First-principles data

Q: What does HSE06 give for Al5InP2As4 [P3m1]?
A: The calculated minimum direct band gap is 2.051 eV and the median photon energy hν for optical transitions is 5.150 eV.

Task: estimate the DSH result for GaBN2 [P-6m2] (at 4 gigapascals).
Answer: calculated minimum direct band gap 3.553 eV

Task: estimate the HSE06 result for Hg3Zn3Se4Te2 [P3m1] (uniaxial strain ∥ [0001]: -4.5%, transverse dimensions constant).
Answer: calculated minimum direct band gap 0.703 eV

In experiments on unstrained AgSbS2 (miargyrite, monoclinic, Cc), the band gap is 1.72 eV (powder, diffuse reflectance spectroscopy).
Q: What does HSE06 give for AgSbS2 [Pnma] (+1% biaxial strain in the (010) plane)?
A: The calculated minimum direct band gap is 1.974 eV, the orientationally averaged effective hole mass (harmonic average) is 1.389 m_e, the E_strain is 0.766 meV/atom and the average of the two in-plane principal stresses (tension taken as positive) is 0.623 GPa.

Q: What does HSE06+D3(BJ) give for C7H5F2NO [P2_1] (at 2 gigapascals)?
A: The calculated minimum direct band gap is 4.839 eV.

Q: What does GLLB-SC give for SrPdCl6 [R-3m]?
A: The calculated minimum direct band gap is 1.863 eV.

Q: What does r2SCAN give for Ba5SnS6 [C2/m] ((100) biaxial strain, ε∥ = +3%, ε⊥ = 0)?
A: The calculated minimum direct band gap is 2.598 eV.

Q: What does PBEsol give for Ag3PSe4 [Pmn2_1] (under biaxial strain of -3% in the (001) plane)?
A: The calculated minimum direct band gap is 0.582 eV.